Q: What does PBEsol+SOC give for Nb2TaC3 (I4/mmm, No. 139)?
A: The electronic DOS in a window of about ±0.2 eV centered on the Fermi energy is 0.309 states/eV per atom.

Task: estimate the rVV10 result for Re_Mo in MoNbS4 (P-6m2, No. 187) (1-in-4 doping, with +3% equibiaxial strain parallel to (0001)).
Answer: a-axis lattice constant 3.323 angstrom, lattice parameter c 12.17 angstrom, mean dopant-site bond length (CN = 6) 2.439 angstrom and relative change in volume per atom -0.854 %

Task: estimate the GGA-PBEsol result for the (100) surface of ZrGe (Pnma) (3.5 Å film).
Answer: mean nearest-neighbor separation 2.648 angstrom, separation of the film's two opposite outermost atomic planes 1.893 angstrom and shortest interatomic contact 2.648 angstrom

Task: estimate the DFT-LDA result for the (0001) surface of NaMo3S3 (P63/m) (11.1 Å film) (remark: doubtful: it includes the strain energy of another functional's geometry).
Answer: surface energy 1.27 J/m^2

Task: estimate the GGA-PBE result for Ge_Al in a sheet of AlN (1/16 substitution) (remark: doubtful: the k-mesh, or the interpolation on it, may be too coarse).
Answer: work function 2.39 eV

Task: estimate the LAK result for the (100) surface of AlGa2SbAs2 (Imm2, No. 44) (film thickness 8.3 Å).
Answer: EA 3.88 eV

Task: estimate the GGA-PBE result for L12 Fe3Pt.
Answer: a-axis lattice constant 3.735 angstrom, volumetric mass density 11.55 g/cc, mean nearest-neighbor separation 2.641 angstrom and shortest interatomic contact 2.641 angstrom
As measured, Fe3Pt (Pm-3m) has a = 3.87 Å (diffraction).

Q: What does GGA-PBEsol give for AlGaInN3 (P2_1, No. 4)?
A: The m_e* is 0.18 mₑ.

Q: What does SevenNet-l3i5 (machine-learned potential) give for NiCoGeSi (Pmc2_1, No. 26)?
A: The formation energy is -0.42 eV per atom.

Q: What does r²SCAN give for the (101) surface of TiSb2 (I4/mcm, No. 140) (film thickness 10.8 Å) (remark: doubtful: it includes the strain energy of another functional's geometry)?
A: The surface energy is 0.93 J/m^2.

Task: estimate the GGA-PBEsol result for the (11-20) surface of AlBN2 (P3m1, No. 156) (film thickness 8.6 Å).
Answer: surface energy 1.02 J/m^2

Q: What does GGA-PBEsol give for EuO (Fm-3m, No. 225)?
A: The formation energy is -2.94 eV per atom.
In experiments on it, the formation enthalpy is -141.3 kcal/mol (oxygen bomb calorimetry).